With PET-OMat-S (machine-learned potential), we obtain for AgInSSe in Cc a lowest optical phonon at the zone centre (negative if imaginary) of 32.59 cm⁻¹.
Calculations on Nd2Ni5Pb in Cmcm with DFT (PBE) yield a volume of 18 Å³ per atom.
Calculations on LaSc2S4Br in P4/mmm with DFT (PBE) yield a bulk modulus of 54 GPa.
With DFT (PBE), we obtain for SnSi2O6 in C2 (+1% uniaxial strain along [100]) a lattice constant a of 9.456 Å, a lattice constant b of 4.957 Å, a lattice constant c of 5.746 Å, a density of 3.340 g/cm³, a mean distance to the nearest neighbour of 1.669 Å and a shortest distance from Si to its first shell of neighbours of 1.630 Å.
With PET-OMAD-S (machine-learned potential), we obtain for pyrite-type rhodium disulphide a volume of 15 Å³ per atom. Experiment gives it a volume of 14.52 Å³/atom (diffraction).
Calculations on MoGa7 in Fm-3m with WC yield a density of states within about 0.2 eV of the Fermi level of 0.710 states/eV per atom.
With PET-OMat-S (machine-learned potential), we obtain for HfSiC2 in P63mc (remark: without LO-TO splitting) a highest zone-center phonon of 790 cm⁻¹.
With DFT (PBE), we obtain for HfZr2NbO8 in I-4 (-3% uniaxial strain along [001], other dimensions held) an energy relative to the unstrained cell of 9.500 meV/atom and a uniaxial stress, positive in tension of -8.809 GPa.
With rev-vdW-DF2, we obtain for Sn2Si4C3Ge3 in P3m1 (+0.8% uniaxial strain along [1-100]) a volume of 18 Å³ per atom.
Calculations on NbW2MoSe8 in P-6m2 with DFT (r2SCAN) yield a density of states within about 0.4 eV of the Fermi level of 0.204 states/eV per atom.
With DFT (PBE), we obtain for Ni3AgCu2Sn2 in Cmmm (+1.6% biaxial strain in the (100) plane) a density of states within about 0.4 eV of the Fermi level of 0.523 states/eV per atom, an energy relative to the unstrained cell of 2.981 meV/atom and a mean in-plane stress, positive in tension of 2.080 GPa.
With SevenNet-l3i5 (machine-learned potential), we obtain for CrCoNi2B4 in Pm a shear modulus (Hill average) of 86.02 GPa, a Young's modulus (Hill average) of 232.5 GPa, a Poisson's ratio (Hill average) of 0.351, a longitudinal speed of sound in a polycrystal of 7.394 km/s, a transverse speed of sound in a polycrystal of 3.540 km/s and an elastic Debye temperature of 587.4 K.
Calculations on Ca2MgZn3O6 in R3 (-3% biaxial strain in the (0001) plane) with DFT (PBE) yield a hole mass (harmonic mean over directions) of 1.895 m_e, an energy relative to the unstrained cell of 11.58 meV/atom and a mean in-plane stress, positive in tension of -4.488 GPa.
With HSE06@PBE, we obtain for ordered Ga0.75Al0.25N in Pm (-2.25% biaxial strain in the (001) plane, other dimensions held) a computed smallest direct gap of 4.069 eV. Experimentally, Ga0.75Al0.25N (alloy, P63mc) has a band gap of 3.95 eV (film, 106 nm, 300 K, spectroscopic ellipsometry).
Calculations on ε-tungsten semicarbide (+1.5% biaxial strain in the (0001) plane) with DFT (LDA) yield a density of states within about 0.2 eV of the Fermi level of 0.591 states/eV per atom.
Calculations on an atomically thin sheet of Mn2SbPSe6 with DFT (PBE) yield a largest spin moment on one atom of 3.708 μB.